## Zn3MoO6 (space group No. 146), ε_biax = +1% in the (0001) plane
PET-MAD-S 1.6 (machine-learned potential) results
energy relative to the unstrained cell: 1.574 meV/atom
mean in-plane stress, positive in tension: 2.263 GPa

## BaSb (space group P-62m)
optB86b-vdW results
remark: doubtful: it includes the strain energy of another functional's geometry
energy of formation: -1.03 eV per atom

## ScHfB4 (space group No. 71)
r2SCAN results
resistivity at 300 K: 6.8 μΩ cm

## Pt3In (space group No. 65)
PBEsol results
electron-phonon coupling constant λ: 0.202
electrons' mean free path at 300 K: 12.01 nm

## PdPt2Se6 (space group R-3)
rVV10 results
density of states within about 0.4 eV of the Fermi level: 0.368 states/eV per atom
highest zone-centre vibration of the computed cell: 211.4 cm⁻¹
energy of mixing from PdSe2 and PtSe2 in the P-3m1 structure: 3.129 meV/atom

## Au2Sn (space group No. 139)
PET-OMAD-S (machine-learned potential) results
remark: without LO-TO splitting
top optical phonon: 129 cm⁻¹

## Ca2Se3 (space group No. 109)
SOGGA results
energy of formation: -1.44 eV per atom

## fluorite-type PtAl2 (space group No. 225)
OFR2 results
energy of formation: -0.92 eV per atom
experimental value: formation enthalpy = -252 kJ/mol (quoted from the de Boer and Pretorius compilations)

## CdAsSe3 (space group No. 148)
HSE06+D3(BJ) results
calculated band gap: 1.85 eV

## MnAl2 (space group P6/mmm)
LDA results
remark: not the ground state
density of states within about 0.2 eV of the Fermi level: 0.724 states/eV per atom
mean Fermi velocity: 2.714 10⁵ m/s
largest spin moment on one atom: 0.000 μB
spin polarisation near the Fermi level: -41.17 %

## MgGeN2 (space group No. 122)
HSE06+BSE results
refractive index at 589 nm with excitons: 2.333

## CaY2Cu2Au (space group I4mm)
PBEsol results
lowest optical phonon at the zone centre (negative if imaginary): 32.65 cm⁻¹

## Be4SO3 (space group Amm2), +2% biaxial strain in the (001) plane
r2SCAN results
remark: without LO-TO splitting
top optical phonon: 894 cm⁻¹

## Ag2YGaSe4 (space group I-4)
PBEsol results
lowest optical phonon at the zone centre (negative if imaginary): 17.67 cm⁻¹

## Ti2MoPd3Ge3 (space group No. 38)
PET-OMAD-S (machine-learned potential) results
shear modulus (Hill average): 62.53 GPa
Young's modulus (Hill average): 167.3 GPa
Poisson's ratio (Hill average): 0.338
longitudinal speed of sound in a polycrystal: 5.352 km/s
transverse speed of sound in a polycrystal: 2.650 km/s
elastic Debye temperature: 358.3 K

## Mg3STe2 (space group P-3m1), +2% biaxial strain in the (10-10) plane, other dimensions held
PET-OMAD-S+D3(BJ) (machine-learned potential) results
energy relative to the unstrained cell: 7.414 meV/atom
mean in-plane stress, positive in tension: 2.612 GPa

## B4 MgSe
r2SCAN+D3(BJ) results
calculated smallest direct gap: 3.380 eV
experimental value: MgSe (zincblende, F-43m): band gap = 4.0 eV

## Hf2V3Mn (space group No. 166)
optPBE-vdW results
volume: 15.7 Å³ per atom

## Y2CoPtB (space group No. 123)
BLYP results
energy of formation: -0.66 eV per atom

## BeCu2GeSe3S (space group No. 8)
PBEsol results
shear modulus (Hill average): 34.30 GPa
Young's modulus (Hill average): 89.54 GPa
highest zone-centre vibration of the computed cell: 524.6 cm⁻¹
energy of mixing from BeCu2GeS4 and BeCu2GeSe4 in the I-42m structure: 3.471 meV/atom
Poisson's ratio (Hill average): 0.305
longitudinal speed of sound in a polycrystal: 4.856 km/s

## SnMoGe2 (space group Pmc21)
r2SCAN results
remark: without LO-TO splitting
top optical phonon: 273 cm⁻¹

## Y2C electride (space group No. 166), ε_biax = +0.8% in the (0001) plane
HSE12s results
remark: without LO-TO splitting
top optical phonon: 395 cm⁻¹

## MgZr3C (space group No. 221)
MACE-MPA-0 (machine-learned potential) results
shear modulus (Hill average): 56.34 GPa
Young's modulus (Hill average): 144.9 GPa
elastic constant C11: 180.4 GPa
elastic constant C12: 78.95 GPa
elastic constant C44: 60.45 GPa
Poisson's ratio (Hill average): 0.286

## SiO2 (space group Ibam)
PET-MAD-S 1.6 (machine-learned potential) results
lowest optical phonon at the zone centre (negative if imaginary): -51.05 cm⁻¹